Computed values

GGA-PBEsol predicts that the (100) surface of GeSi3 [C2] (6.8 Å film, hydrogen-capped) has an EA of 3.72 eV.
GGA-PBEsol gives the neutral Na vacancy (next to 1 Bi, 10 Na and 3 Tl) in Na6TlBi [R-3m] (32-atom supercell, referenced to the pure elements) a formation enthalpy of 0.45 eV.
GGA-PBE gives Mo2CoNi [Pmmm] a lattice parameter along the a axis of 2.641 angstrom, a b-axis length of 3.745 angstrom, a cell parameter along the c axis of 5.280 angstrom, a ρ of 9.843 g/cm3, an average distance from each atom to its closest neighbor of 2.621 angstrom and a minimum interatomic distance of 2.603 angstrom.
GGA-PBE gives CsAlSO [Imma] a ⟨ε∞⟩ of 3.551 and a zero-frequency electronic refractive index (directional average) of 1.885.
GGA-PBEsol predicts that the (11-20) surface of MgZnO2 [R-3m] (7.5 Å film) has a computed minimum direct band gap of 0.924 eV. When MgZnO2 (alloy, P63mc) is measured, the band gap is 4.5 eV (film).
GGA-PBE predicts that the neutral Y vacancy in M'-type yttrium orthotantalate (24-atom simulation cell) has a total spin magnetic moment of the cell of 3 μ_B and a largest single-site spin moment (m_max) of 0.311 μ_B.
GGA-PBE predicts that AlSb [F-43m] has a bulk modulus of 50 GPa. As measured, it has a bulk modulus of 58.2 GPa.
RPBE predicts that rock-salt tantalum monocarbide [Fm-3m] has a volume of 11.4 Å³/atom. When it is measured, the volume is 11.04 Å³/atom (diffraction).
LDA predicts that the (010) surface of FeCo2Pt [C2/m] (6.4 Å thin film) has a γ_surf of 2.79 J m⁻².
GGA-PBEsol gives the (010) surface of HfVO4 [Cmmm] (9.9 Å thin film) a γ_surf of 0.76 J m⁻².
LDA predicts that the (100) surface of Na2Au [I4/mcm] (11.1 Å thin film) has a vacuum work function of 2.60 eV.
GGA-PBEsol predicts that the neutral N vacancy (next to 2 Mo, 3 Ta and 1 W) in TaWMoN3 [Pmn21] (24-atom simulation cell) has a mean radial displacement of the defect's first coordination shell (positive outward) of -0.011 angstrom and a displacement d_max of the most displaced host atom of 0.089 angstrom.
r²SCAN predicts that the (100) surface of VWN2 [Imm2] (4.2 Å thin film) has a computed VBM–CBM gap of 0.00 eV.
PBE+D3 predicts that the (100) surface of SrI2 [Pnma] (18.9 Å film) has an ionization energy of 6.27 eV.
GGA-PBEsol gives Se at the As position in K5AuAs2 [P63/mmc] (1-in-8 replacement) (remark: doubtful) a total spin magnetic moment of the cell of 0.280 μ_B and a largest single-site spin moment (m_max) of 0.006 μ_B.
r²SCAN+D3(BJ)-ATM gives a freestanding sheet of 2H-tantalum(IV) sulfide (number of layers: 5) a cleavage energy of 0.33 J m⁻².